| Crystal | Space group | experiment | Functional | Result |
|---|---|---|---|---|
| triclinic C16H24Cl2N2O4 | P-1 | - | r2SCAN+rVV10 | G 9.6 GPa; elastic modulus 24.5 GPa; Poisson's ratio 0.27; mass density 1.57 g/cm3; bulk modulus (K) 16.8 GPa; universal anisotropy factor AU 2.0 |
| orthorhombic CuInZrTe3 | Cmcm | - | r2SCAN+rVV10 | electric field gradient Vzz at Cu 0.85 ×10²¹ V/m²; EFG asymmetry parameter η at the Cu site 0.17; magnitude of CQ(Cu) 4.54 MHz; highest nuclear quadrupole resonance frequency of copper 2.28 MHz; electric field gradient Vzz at In -1.67 ×10²¹ V/m²; EFG asymmetry parameter η at the In site 0.45 |
| orthorhombic SnSe2 | Ibam | SnSe2 (P-3m1): volume 25.64 Å³/atom (diffraction) | r2SCAN+rVV10 | volume per atom 32.6 Å³/atom |
| orthorhombic SrAu5In2 | Immm | - | r2SCAN meta-GGA | theoretical energy band gap 0.00 eV |
| tetragonal LaRhAl4Si2 | P4/mmm | - | r2SCAN meta-GGA | volume-normalized absorption cross section of a small nanosphere in water (400–700 nm) 13 μm²/μm³; volume-normalized absorption cross section of a small nanosphere in water (700–1350 nm) 4.7 μm²/μm³ |
| monoclinic Tb3Si2S8I | C2/c | - | r2SCAN meta-GGA | bulk modulus B0 59 GPa |
| BaBiAs | C2/m | - | r2SCAN+rVV10 | N(EF) 0.21 per eV per atom |
| monoclinic Sr3Zn2Ge2 | C2/m | - | r2SCAN meta-GGA | interband part of Im ε(ω) at a photon energy of 0.5 eV 20; interband part of Im ε(ω) at a photon energy of 0.75 eV 17; interband part of Im ε(ω) at a photon energy of 1 eV 14; interband part of Im ε(ω) at a photon energy of 1.25 eV 11; interband part of Im ε(ω) at a photon energy of 1.5 eV 13; interband part of Im ε(ω) at a photon energy of 2 eV 15 |
| orthorhombic Sc6RuPt5 | Cmmm | - | r2SCAN meta-GGA | interband part of Im ε(ω) at a photon energy of 0.5 eV 60; interband part of Im ε(ω) at a photon energy of 0.75 eV 25; interband part of Im ε(ω) at a photon energy of 1 eV 14; interband part of Im ε(ω) at a photon energy of 1.25 eV 9.4; interband part of Im ε(ω) at a photon energy of 1.5 eV 8.5; interband part of Im ε(ω) at a photon energy of 2 eV 8.3 |
| orthorhombic BaTe5 | Cmmm | - | r2SCAN+rVV10 | ε′(633 nm) -19; imaginary dielectric function ε2(633 nm) 25 |
| monoclinic La4Pt5Au2 | P2/m | - | r2SCAN meta-GGA | mean atoms-in-molecules (AIM) basin volume for La 20.7 Å^3; mean atoms-in-molecules (AIM) basin volume for Pt 24.8 Å^3; mean atoms-in-molecules (AIM) basin volume for Au 25.3 Å^3 |
| 1M-K3Co(CN)6 | - | - | r2SCAN meta-GGA | second-order elastic constant C44 6.2 GPa; second-order elastic constant C55 10.7 GPa; second-order elastic constant C66 2.2 GPa; second-order elastic constant C15 -2.6 GPa; second-order elastic constant C25 2.1 GPa; second-order elastic constant C35 1.4 GPa |